{"compound": "CoAlSi", "space_group": "P21/m", "system": "at 3 GPa", "method": "LAK", "computed E_gap [eV]": 0.00}
{"compound": "Cd4Zn2Te5Se", "space_group": "Cm", "method": "GW (G₀W₀@HSE06)", "computed E_gap [eV]": 1.80}
{"compound": "K2InCl5", "space_group": "C2", "method": "mBEEF", "computed E_gap [eV]": 4.24}
{"compound": "SeO2", "space_group": "P41212", "method": "DD-r2SCANH", "computed E_gap [eV]": 4.39}
{"compound": "ZnMg3Ge2O8", "space_group": "R-3m", "method": "DD-RSH-CAM+SOC", "computed E_gap [eV]": 6.54}
{"compound": "cubic antiperovskite Mg3NSb", "system": "at 6 GPa", "measured": "Mg3NSb (Pm-3m): smallest direct gap = 1.3 eV (film, 295 K, optical absorption onset)", "method": "PBEsol0", "computed E_gap [eV]": 2.20}
{"compound": "La2B2O4SeS", "space_group": "Cm", "method": "DD-PBE0+SOC", "computed E_gap [eV]": 4.50}
{"compound": "CaSO4", "space_group": "Pmn21", "method": "DD-r2SCANH", "computed E_gap [eV]": 10.27}
{"compound": "Cd4Mg2TeSSe4", "space_group": "C2/m", "method": "HISS", "computed E_gap [eV]": 0.66}
{"compound": "ZrO2", "space_group": "P42/nmc", "measured": "band gap = 5.8 eV (tetragonal)", "method": "DFT (r2SCAN)", "computed E_gap [eV]": 4.60}
{"compound": "ZnTe", "space_group": "F-43m", "measured": "band gap = 2.25 eV (zinc blende)", "method": "hybrid DFT (HSE06)", "computed E_gap [eV]": 2.25}
{"compound": "SnSiGe2", "space_group": "Pm", "system": "+2% uniaxial strain along [010], other dimensions held", "method": "DFT-PBEsol", "computed E_gap [eV]": 0.00}
{"compound": "Ba2SiS4", "space_group": "Ama2", "system": "on the lattice of Sr2SiS4", "method": "TASK", "computed E_gap [eV]": 4.51}
{"compound": "ZnHg2MgSe4", "space_group": "R3m", "system": "+2.4% uniaxial strain along [0001]", "method": "hybrid DFT (HSE06)", "computed E_gap [eV]": 0.87}
{"compound": "Sb2O5", "space_group": "Fdd2", "system": "-2% biaxial strain in the (001) plane", "measured": "Sb2O5 (phase not stated): band gap = 3.0 eV (anodic passive film on the metal)", "method": "CAM-B3LYP+SOC", "computed E_gap [eV]": 5.90}
{"compound": "AgPd2Mg", "space_group": "Fm-3m", "method": "DFT (LDA)", "computed E_gap [eV]": 0.00}
{"compound": "Cu3AuNi2", "space_group": "P4/mmm", "method": "WC", "computed E_gap [eV]": 0.00}
{"compound": "AlB2N3", "space_group": "Cmc2_1", "system": "at 12 GPa", "method": "hybrid DFT (HSE06)", "computed E_gap [eV]": 5.72}
{"compound": "BiCdBaBr", "space_group": "R-3m", "system": "on the lattice of BaSrBiBr", "method": "hybrid DFT (HSE06)", "computed E_gap [eV]": 0.27}
{"compound": "n = 3 Ruddlesden–Popper Ti3Sr4O10", "system": "+1% biaxial strain in the (001) plane", "measured": "Ti3Sr4O10 (I4/mmm): band gap = 3.39 eV (film, 49.3 nm, in the basal plane, ellipsometry and reflectivity)", "method": "hybrid DFT (HSE06)", "computed E_gap [eV]": 3.29}
{"compound": "CdAgLaSb2", "space_group": "P3m1", "system": "at 3 GPa", "method": "DD-RSH-CAM", "computed E_gap [eV]": 0.29}
{"compound": "In4GaP4Sb", "space_group": "Imm2", "system": "at 3 GPa", "method": "GW (G₀W₀@r2SCAN)", "computed E_gap [eV]": 1.06}
{"compound": "BSb", "space_group": "R-3m", "method": "OFR2", "computed E_gap [eV]": 0.00}
{"compound": "HfZrN2", "space_group": "P4/mmm", "method": "DFT-PBEsol", "computed E_gap [eV]": 0.00}
{"compound": "CsC2O2", "space_group": "C2/m", "method": "DFT-PBEsol", "computed E_gap [eV]": 2.64}
{"compound": "GaInLi2O4", "space_group": "I-4", "method": "rMGGAC", "remark": "doubtful: the run may have ended in a false, metastable or unconverged electronic or spin state", "computed E_gap [eV]": 3.23}
{"compound": "HgZnPt2Hf2", "space_group": "C2/m", "system": "+1.6% biaxial strain in the (001) plane", "method": "r2SCAN+SOC", "computed E_gap [eV]": 0.00}
{"compound": "CoFCl", "space_group": "P2_1/m", "method": "rVV10", "computed E_gap [eV]": 0.38}
{"compound": "AgAlS2", "space_group": "P3m1", "system": "+3% biaxial strain in the (0001) plane", "measured": "unstrained AgAlS2 (I-42d): band gap = 3.19 eV (single crystal, 300 K, thermoreflectance)", "method": "HISS", "computed E_gap [eV]": 3.33}
{"compound": "TiNbSi2", "space_group": "Immm", "system": "on the lattice of TiVSi2", "method": "rev-vdW-DF2", "computed E_gap [eV]": 0.00}
{"compound": "CaClI", "space_group": "C2/m", "system": "+1.5% uniaxial strain along [001]", "method": "PBEsol+D3", "computed E_gap [eV]": 4.03}
{"compound": "IrCa2B", "space_group": "R3m", "method": "DFT (LDA)", "computed E_gap [eV]": 0.00}